Simulation summary

crystal  space group  case  theory  remark  result  experimental value
MnSb2Se4  C2/m  (001)-layered antiferromagnetic order  rVV10  -  magnetic moment per atom 0.00 μB per atom  -
LuGaO3  P6_3/mmc  [1-100] axis strained by -3.6%, remaining dimensions unchanged  PBEsol  doubtful  strain energy per atom 14.53 meV atom⁻¹  -
BaSrScNbO6  P4/nmm  -3.6% uniaxial deformation along [110]  PBE  -  lattice parameter along the a axis 5.737 Å; cell length c 8.373 Å; D_calc 5.535 g/cm³; nearest-neighbor distance averaged over all atoms 2.145 Å; shortest Ba–neighbor distance in the first coordination shell 2.798 Å; maximum first-shell Ba–neighbour separation r_max 3.031 Å  -
GeSi7  P-43m  -0.75% (001) biaxial strain  PBE  -  lowest zone-centre optic mode frequency (negative when imaginary) 118.4 1/cm  -
InGaAl2N4  P-42m  -  LDA  -  hole conductivity effective mass (directional harmonic mean) 0.489 m0  -
TaNbO5  Pmn2_1  -3% uniaxial deformation along [001]  PBEsol  -  volume 13.7 A^3/atom  -
Y3AlN4  Cmmm  -  PBEsol  -  bulk modulus B 172 GPa  -
B2 CuZr  -  -  PBEsol  doubtful  magnetic moment per atom 0.11 μB per atom  -
rhombohedral LN  R3c  -1% uniaxial deformation along [1-100]  HSE06@PBE  -  calculated electronic band gap 5.52 eV  unstrained LiNbO3 (R3c): band gap 4.0 eV (approximate)
GaAl2P3  I-4m2  -  LDA  doubtful: it includes the strain energy of another functional's geometry  energy relative to the C222 ordering -0.789 meV atom⁻¹  -
SrCu4As2  R-3m  -1% (0001) biaxial strain  MS2  -  calculated electronic band gap 0.00 eV  -
Na2Al2SiSb  P4mm  -  revPBE  doubtful  electronic DOS in a window of about ±0.2 eV centered on the Fermi energy 0.295 states/eV per atom  -
SiGe  R3m  -2% biaxial strain in the (11-20) plane  Tersoff (force field)  -  strain energy per atom 10.40 meV atom⁻¹; avg. in-plane stress (+ = tension) -4.042 GPa  -
GaSc5N6  P-6m2  +3% uniaxial deformation along [0001]  r2SCAN  -  lattice parameter along the a axis 3.655 Å; cell length c 13.80 Å; D_calc 3.938 g/cm³; nearest-neighbor distance averaged over all atoms 2.110 Å; shortest N–neighbor distance in the first coordination shell 2.110 Å; maximum first-shell N–neighbour separation r_max 2.345 Å  -
NbP (niobium phosphide)  I4_1md  -  PBEsol  -  volume 15.7 A^3/atom  -
GaAlO3  R-3c  -  r2SCAN  -  lowest zone-centre optic mode frequency (negative when imaginary) -175.9 1/cm  -
CoNiSn2  Pnnm  -  PBE  doubtful: it includes the strain energy of another functional's geometry  formation energy -0.12 eV atom⁻¹  -
CsRbGe2Cl6  Pm  [100] axis strained by +1.6%, remaining dimensions unchanged  PBEsol  -  strain energy per atom -0.142 meV atom⁻¹; stress along the uniaxial loading direction (positive for tension) 0.306 GPa  -
InSc5N6  R32  -  PET-OMat-S (machine-learned potential)  -  bulk modulus B 155 GPa  -
Ga3V3N8  P-6  -1.6% uniaxial deformation along [11-20]  r2SCAN  -  calculated electronic band gap 0.20 eV  -
Zn2InGaO5  P6_3/mmc  +3% equibiaxial strain in (0001), other strain components zero  PBEsol  -  strain energy per atom 21.71 meV atom⁻¹; avg. in-plane stress (+ = tension) 9.448 GPa  -
PtCoSi2  P4/mmm  -  optB88-vdW  -  electronic DOS in a window of about ±0.2 eV centered on the Fermi energy 0.598 states/eV per atom; Fermi velocity averaged over the Fermi surface 5.230 10⁵ m/s  -
MnFe3  C2/m  -1% (001) biaxial strain  PBE  doubtful  calculated electronic band gap 0.00 eV  -
Ti4NbN5  R-3m  +0.75% uniaxial deformation along [11-20]  PBE  -  cell length c 37.25 Å; D_calc 5.968 g/cm³; nearest-neighbor distance averaged over all atoms 2.129 Å; shortest Ti–neighbor distance in the first coordination shell 2.113 Å; maximum first-shell Ti–neighbour separation r_max 2.138 Å; mean strain normal to the load axis -0.191 %  -
rock-salt HgS  Fm-3m  at 8 GPa  PBE  -  volume 19.7 A^3/atom  HgS (F-43m) at ambient pressure: volume 25.05 Å³/atom (diffraction)
AuInO2  P3m1  -  PBEsol  doubtful  formation energy -0.47 eV atom⁻¹  -
ZrTi2Nb2N5  R3m  -  PET-MAD-S 1.6 (machine-learned potential)  -  shear modulus (VRH average) 102.4 GPa; polycrystalline Young's modulus (Hill) 268.8 GPa; single-crystal elastic constant C11 356.4 GPa; single-crystal elastic constant C12 124.9 GPa; single-crystal elastic constant C13 222.0 GPa; single-crystal elastic constant C33 323.5 GPa  -
HfTi2VSi8  Pm  -  r2SCAN  -  volume 14.4 A^3/atom  -
RbSrLaWO6  F-43m  -  SCAN  doubtful: it includes the strain energy of another functional's geometry  formation energy -2.87 eV atom⁻¹  -
Sb3B5N8  Pmm2  -  LDA  -  volume 12.6 A^3/atom  -
wurtzite zinc sulphide  -  -  PBEsol+U  -  volume 18.4 A^3/atom  volume 19.81 Å³/atom (diffraction)
Cd5MgS3Se3  P3m1  -  r2SCAN  -  formation energy -0.91 eV atom⁻¹  -